DFT results

r2SCAN+U+rVV10 gives CsKMnI4 in No. 11 an I 5p orbital occupancy per atom of 5.6 and a centre of gravity of the occupied I 5p states with respect to the top of the valence band of -1.25 eV. DFT-r2SCAN predicts that NbVPd in No. 2 has a second-order elastic constant C44 of 65.0 GPa, a second-order elastic constant C55 of 48.9 GPa, a second-order elastic constant C66 of 38.7 GPa, a second-order elastic constant C14 of -2.4 GPa, a second-order elastic constant C15 of 6.1 GPa and a second-order elastic constant C16 of -0.3 GPa. DFT-r2SCAN gives AgAuZn2 in No. 8 a reflectance at 450 nm of 64 %, a reflectance at 550 nm of 70 %, a reflectance at 633 nm of 75 % and a reflectance at 650 nm of 77 %. DFT-r2SCAN gives halite (NaCl) a bulk modulus divided by modulus of rigidity of 1.61, a longitudinal speed of sound of 4.78 km s⁻¹, a vt of 2.79 km s⁻¹, an average sound velocity of 3.09 km s⁻¹, a ΘD of 328 K and a minimal lattice thermal conductivity (k_min) of 0.73 W m-1 K-1. In experiments on it, the longitudinal speed of sound is 4.666 km/s (isotropic speed), the transverse speed of sound is 2.605 km/s (rock salt, 297 K, Hill average from single-crystal constants, resonance) and the Debye temperature is 281 K (representative value). DFT-HSE06 predicts that Ti5NbO12 in C2/m has a theoretical band-gap energy of 0.00 eV. DFT-r2SCAN predicts that ScZr5Ga3 in No. 193 has a resistivity × MFP, worst axis of 30.9 ×10⁻¹⁶ Ω m² and a spin polarization of the current of -6 %. DFT-r2SCAN predicts that KAgPb2 in No. 63 has an average volume of potassium atoms by Bader partitioning of 22.0 Å^3, an average volume of silver atoms by Bader partitioning of 25.8 Å^3 and an average volume of lead atoms by Bader partitioning of 36.8 Å^3. DFT-r2SCAN gives Er3NiGaS7 in No. 173 a S 3p orbital occupancy per atom of 4.7 and a centre of gravity of the occupied S 3p states with respect to the top of the valence band of -2.55 eV. r2SCAN+rVV10 predicts that Tl3AgZr2Se6 in No. 12 has an average volume of thallium atoms by Bader partitioning of 28.7 Å^3, an average volume of silver atoms by Bader partitioning of 19.8 Å^3, an average volume of zirconium atoms by Bader partitioning of 13.7 Å^3 and an average volume of selenium atoms by Bader partitioning of 29.8 Å^3. DFT-r2SCAN predicts that Dy4CrGa12 in No. 229 has an average volume of dysprosium atoms by Bader partitioning of 16.8 Å^3, an average volume of chromium atoms by Bader partitioning of 14.2 Å^3 and an average volume of gallium atoms by Bader partitioning of 19.6 Å^3. DFT-r2SCAN gives kagome Fe3Sn2 in R-3m a site-projected magnetic moment of Fe of 2.64 μB. Experiment gives it an ordered moment of 2.1 μB (single crystal, for Fe, 5 K, saturation magnetization per Fe). DFT-r2SCAN gives Ir2HfAl in P4/mmm a ⟨ε2^inter⟩ (800–2500 nm) of 9.0. DFT-r2SCAN gives Y4MnGe8 in No. 25 a first-neighbor distance r(Mn–Ge) of 2.42 Å, a Ge–Ge nearest-neighbor distance of 2.54 Å and a first-neighbor distance r(Y–Ge) of 2.96 Å. DFT-r2SCAN predicts that Zr5S8 in No. 12 has a ⟨ε2^inter⟩ (800–2500 nm) of 14. DFT-r2SCAN predicts that LaNiAl3 in Pnma has a DOS at the Fermi level of 0.50 per eV per atom. DFT-r2SCAN predicts that La6Pt13In4 in Im-3m has an interband imaginary permittivity ε″ at 0.5 eV of 50, an interband imaginary permittivity ε″ at 0.75 eV of 43, an interband imaginary permittivity ε″ at 1 eV of 52, an interband imaginary permittivity ε″ at 1.25 eV of 34, an interband imaginary permittivity ε″ at 1.5 eV of 22 and an interband imaginary permittivity ε″ at 2 eV of 17.